Calculated properties

When Pt₈LaCa₃ [P1] is calculated with DFT-HSE06, the DOS within ~0.4 eV of E_F is 0.505 states/eV per atom. We ran SevenNet-l3i5 (machine-learned potential) on the (100) surface plane of Cu₂La₂O₅ [Pbam] (10.8 Å thick layer) and found that its E_surf is 1.26 J m-2. When the (100) surface of Sr2Ti2AsSbOF2 [I4mm] (6.1 Å film) is calculated with DFT-HSE06, the DOS within ~0.2 eV of E_F is 0.206 states/eV per atom. We ran DFT-r2SCAN on a F-on-N substitution (next to 2 Hf, 3 Nb and 1 Zr) in ordered Hf₀.₅Zr₀.₅NbN₂ [C2/m] (F doping level: 4.17%) and found that its DOS within ~0.4 eV of E_F is 0.276 states/eV per atom. We ran DFT-HSE06 on Sc4Hf4BiAs3 [I4mm] and found that its computed electronic band gap is 0.00 eV. When Pd₆MgLiSr₆ [C2/m] is calculated with DFT-r2SCAN, the DOS within ~0.4 eV of E_F is 0.408 states/eV per atom, the G_H is 20.33 GPa, the Young's modulus E in the Hill approximation is 53.01 GPa, the ΔE_mix vs. Cmcm Sr₃MgPd₃ and Cmcm Sr₃LiPd₃ is -1.407 meV/atom, the Hill-averaged Poisson ratio is 0.304 and the polycrystalline longitudinal sound velocity is 3.623 km s⁻¹. When a Sb-on-Pb substitution (site 2 of 3) in ordered PbS₀.₂₅Se₀.₇₅ [Imm2] (sublattice concentration 1/16) is calculated with DFT-HSE06 (remark: doubtful: it includes the strain energy of another functional's geometry), the substitution energy E_sub is 1.67 eV. We ran DFT-PBEsol on Fe4Ir4Mn4AlGa3 [P-43m] and found that its enthalpy of formation is -0.19 eV atom⁻¹. When the (110) surface plane of AuPt₂ [I4/mmm] (4.0 Å thick layer) is calculated with DFT-HSE06 (remark: doubtful: it includes the strain energy of another functional's geometry), the E_surf is 1.75 J m-2. We ran r2SCAN+D3(BJ) on a S-on-Te substitution (3-fold site) in hexagonal Sb₂Te [P-3m1] (sublattice concentration 1/12) (remark: doubtful) and found that its DOS within ~0.4 eV of E_F is 0.155 states/eV per atom. When a Cu-on-Pd substitution in PdFr₂Br₆ [Fm-3m] (sublattice concentration 1/4) is calculated with DD-r2SCANH, the highest spin moment of any atom is 0.702 μ_B. We ran DFT-r2SCAN on K substituting for La in La3TiBi5 [P63/mcm] (1 in 12) (remark: doubtful) and found that its DOS within ~0.4 eV of E_F is 0.373 states/eV per atom. When ordered ZrSe₀.₇₅Te₁.₂₅ [Pm] is calculated with rev-vdW-DF2, the enthalpy of formation is -1.07 eV atom⁻¹. When the (110) surface of NbRh [Pmma] (6.5 Å film) is calculated with DFT-r2SCAN, the E_surf is 2.64 J m-2. When an Al-on-Zn substitution in ZnBa₂Si₃ [Fmmm] (sublattice concentration 1/4) is calculated with vdW-DF-cx, the DOS within ~0.4 eV of E_F is 0.432 states/eV per atom. We ran DFT-r2SCAN on PtHfSi [Pnma] and found that its lattice constant a is 6.572 Å, its lattice parameter b is 3.881 Å and its c-axis lattice parameter is 7.528 Å. In the lab, PtHfSi (Pnma) shows a = 6.549, b = 3.883, c = 7.506 Å (powder XRD, on the paper's own axes). When TaNbW2 [P4/mmm] is calculated with DFT (LDA), the DOS within ~0.2 eV of E_F is 0.687 states/eV per atom and the average Fermi velocity is 6.643 10⁵ m/s. When T′-La2CuO4 [I4/mmm] is calculated with DFT-PBEsol, the lattice constant a is 3.961 Å, the c-axis lattice parameter is 12.49 Å, the density is 6.868 g/cm3, the average distance from each atom to its closest neighbor is 2.193 Å and the average distance from La to its 4 nearest neighbors is 2.353 Å. In the lab, it shows a = 3.81, c = 13.18 Å (tetragonal). In the lab, La2CuO4 (Cmce) shows a density of 7.03 g/cm³ (single crystal, annealed in N2). When the (010) surface plane of In₂ZnPdPt₂Hf₃ [Amm2] (12.9 Å thick layer) is calculated with HSE03, the workfunction is 4.28 eV. We ran DFT-r2SCAN on neutral interstitial H in CeSrN₂ [R-3m] (supercell size: 28 atoms, reference: pure elements) and found that its formation energy E_f is 0.42 eV. When Ga₂ScY₅O₂ [Amm2] is calculated with DFT-r2SCAN, the average distance from Sc to its 2 nearest neighbors is 2.300 Å. When Mo₃Ti [Cmmm] is calculated with DFT-HSE06, the computed electronic band gap is 0.00 eV. We ran DFT-r2SCAN on a W-on-Ni substitution (site 1 of 2) in Ni₄BaO₈ [R-3m] (W doping level: 6.25%) and found that its lattice constant a is 5.703 Å, its c-axis lattice parameter is 18.86 Å, its average of the 6 shortest interatomic distances from the doping site is 1.923 Å and its atomic volume change ΔΩ/Ω_0 is 0.281 %. We ran DFT-HSE06 on GaSeTe [P1] and found that its computed electronic band gap is 1.48 eV. When a Sr-on-Ca substitution in a sheet of CaHI (Sr doping level: 12.5%) is calculated with DFT (LDA), the electron affinity is 2.95 eV. We ran SevenNet-0 (machine-learned potential) on a neutral Sb antisite on the Cu site in Cu₄PdSb [F-43m] (supercell size: 24 atoms, reference: pure elements) and found that its formation energy E_f is 0.83 eV. We ran DFT-r2SCAN on a Cl-on-O substitution (site 1 of 2) in V₂WO₆ [P4₂/mnm] (sublattice concentration 1/24) and found that its lattice constant a is 4.701 Å, its c-axis lattice parameter is 8.878 Å, its average of the 3 shortest interatomic distances from the doping site is 2.312 Å and its atomic volume change ΔΩ/Ω_0 is 3.578 %. We ran PET-MAD-S 1.6 (machine-learned potential) on the (001) surface plane of Ca₃N₂ [C2/m] (15.1 Å thick layer) and found that its E_surf is 1.67 J m-2. We ran DFT-HSE06 on a neutral Ba interstitial in KBaSb [P31m] (27-atom cell, from the pure elements) (remark: doubtful: it includes the strain energy of another functional's geometry) and found that its formation energy E_f is 1.91 eV. When a Sb-on-Hg substitution in HgLi₂Br₄ [P-42m] (sublattice concentration 1/4) is calculated with DFT-r2SCAN, the lattice constant a is 5.851 Å, the c-axis lattice parameter is 6.125 Å, the average of the 4 shortest interatomic distances from the doping site is 2.858 Å and the atomic volume change ΔΩ/Ω_0 is 2.712 %. We ran DFT-HSE06 on the (11-20) surface of Ba2AgSi [R3m] (4.6 Å film) and found that its workfunction is 2.43 eV. We ran MS1 on PtSe₂ [Pnma] and found that its DOS within ~0.4 eV of E_F is 0.317 states/eV per atom.